Formula; Symmetry; Case; experiment; Method; Remark; Result
KMgScN2; P-4m2; Bi substituting for Mg, 1 in 8; -; DFT (PBEsol); -; substitution energy 3.04 eV
Sn2TeSSe2; #10; 2D sheet, 1 ML; -; PBE+D3(BJ); -; E_f -0.21 eV/atom
Mo2SSe2Te; P3m1; Br substituting for Se (site 1 of 2), 1 in 8; -; r2SCAN+D3(BJ); -; "a-axis length 3.330 Å; unit-cell parameter c 13.10 Å; average bond length at the dopant site (3 nearest neighbors) 2.643 Å; relative variation of the volume per atom 0.415 %"
Al2CS; #156; -; -; PET-MAD-S 1.6+D3(BJ) (machine-learned potential); -; "second-order elastic constant C44 44.82 GPa; Poisson's ratio (Voigt–Reuss–Hill average) 0.227; longitudinal wave velocity of the polycrystalline aggregate 8.376 km/s; S-wave velocity of the polycrystalline material 4.976 km/s; θD from elastic constants 662.8 K"
Hg2ZnTe3; Imm2; (010) surface, 13.3 Å film; -; HSE06 hybrid DFT; -; theoretical energy gap 1.34 eV
ScZnSi; P-6m2; -; -; r2SCAN+D3(BJ)-ATM; -; DOS within ~0.4 eV of EF 0.389 states/eV per atom
HfZr2TaS8; -; 2D sheet; -; DFT (PBEsol); -; "a-axis length 6.124 Å; b lattice parameter 7.067 Å; vertical distance between the top and bottom atoms 2.999 Å"
Pt5PdSi3; #5; -; -; PET-OMat-S (machine-learned potential); without LO-TO splitting; maximum zone-center phonon frequency (no LO-TO splitting) 345 cm^-1
(100) anatase HfO2 surface; #141; 4.0 Å thick film; -; DFT (PBEsol); -; surface energy γ 1.00 J/m^2
KTaO3; #38; -; KTaO3 (Pm-3m): volume = 12.69 Å³/atom (298 K, diffraction); DFT (PBE); -; mean atomic volume 13.1 Å³ per atom
ordered In0.5Ga0.5Sb; #1; Vac_Sb^0 (next to 2 Ga and 2 In), 36-atom supercell, referenced to the pure elements; -; DFT-LDA; doubtful: it includes the strain energy of another functional's geometry; defect formation energy 2.71 eV
Lu2Pt2BiSb; #160; -; -; PET-OMAD-S (machine-learned potential); -; wavenumber of the lowest-lying optical phonon at the Brillouin zone centre (negative if imaginary) 60.32 cm^-1
anatase-type ZrO2; -; -; ZrO2 (phase not stated): shear modulus = 95 GPa (ceramic, 298 K, dense, CaO-stabilised), Young's modulus = 210 GPa (ceramic); r2SCAN meta-GGA; -; "Hill-averaged shear modulus GH 40.26 GPa; Young's modulus (Voigt–Reuss–Hill average) 112.7 GPa; second-order elastic constant C11 335.4 GPa; second-order elastic constant C12 109.2 GPa; second-order elastic constant C13 143.5 GPa; second-order elastic constant C33 226.3 GPa"
Bi2SbAsSe3Te3; -; sheet; -; HSEsol; doubtful: it includes the strain energy of another functional's geometry; alloy formation energy referenced to the corresponding Bi2Sb2Se3Te3 and Bi2As2Se3Te3 sheets -0.515 meV per atom
(001) rock-salt AgCl surface; #225; 16.9 Å thick film; -; DFT (PBE); -; surface energy γ 0.12 J/m^2
ordered Mg0.5Zn0.5Se; #156; -; -; DFT (PBE); -; theoretical energy gap 1.69 eV
2H-WTe2; -; 2D sheet, 1 ML; -; rev-vdW-DF2; -; "average nearest-neighbour interatomic distance 2.741 Å; vertical distance between the top and bottom atoms 3.645 Å; a-axis length 3.546 Å"
SiSn; Amm2; (010) surface, 6.4 Å film, hydrogen-capped; -; r2SCAN+D3(BJ); -; theoretical energy gap 0.55 eV
Ga3P2As; #156; -; -; PET-MAD-S 1.6 (machine-learned potential); -; mean atomic volume 21.1 Å³ per atom
TiMo2; #11; -; -; DFT (PBE); -; DOS within ~0.2 eV of EF 0.877 states/eV per atom
rock-salt CaSe; -; Pb_Ca, substituted fraction x = 1/16; -; DFT-LDA; -; substitution energy 3.40 eV
(110) CsCl-type AlPd surface; -; 8.6 Å thick film; -; DFT (PBEsol); -; E_vac − EF 4.80 eV
ordered Sn0.125Ge0.125Si0.75; #160; -; -; rSCAN; -; "theoretical largest gap near EF 0.417 eV; theoretical energy gap between occupied and unoccupied states 0.417 eV"
In4P2AsBi; #1; -; -; DFT (PBEsol); -; "a-axis length 4.316 Å; b lattice parameter 7.532 Å; unit-cell parameter c 7.531 Å; mass per unit volume 5.780 g/cm³; average nearest-neighbour interatomic distance 2.604 Å; mean interatomic distance between bismuth and its 4 nearest neighbouring atoms 2.829 Å"
GaAl2B3As6; #8; -; -; r2SCAN meta-GGA; doubtful: it includes the strain energy of another functional's geometry; GaAl5As6–GaB5As6 mixing energy (Cm endmembers as reference) 111.9 meV per atom
Bi13O20; #197; Vac_O^0 (3-fold site), Bi-rich limit, 33-atom supercell; -; SevenNet-l3i5 (machine-learned potential); -; defect formation energy 0.07 eV
ScCd3; P63/mmc; (0001) surface, 4.9 Å film; -; DFT (PBE); -; surface energy γ 0.73 J/m^2
(100) AlPO4 surface; #82; 7.6 Å thick film; -; DFT (PBE); doubtful: it includes the strain energy of another functional's geometry; surface energy γ 1.02 J/m^2
Cd3ZnS2Se2; #160; Cl_S (next to 4 Cd), x_Cl = 25%; -; DFT (PBEsol); -; "a-axis length 4.139 Å; unit-cell parameter c 41.75 Å; average bond length at the dopant site (4 nearest neighbors) 2.766 Å; relative variation of the volume per atom 3.246 %"
TiNbCo4; #216; Vac_Nb^0, 24-atom supercell, referenced to the pure elements; -; SevenNet-l3i5 (machine-learned potential); -; defect formation energy 2.22 eV
MgZn4O5; Imm2; -; -; DFT (PBEsol); -; E_f -1.70 eV/atom
Ni; -; Vac_Ni^0, 27-atom supercell, referenced to the pure elements; Ni (Fm-3m): vacancy formation energy = 1.6 eV (monovacancy formation enthalpy, quenching); MEAM (force field); -; defect formation energy 1.51 eV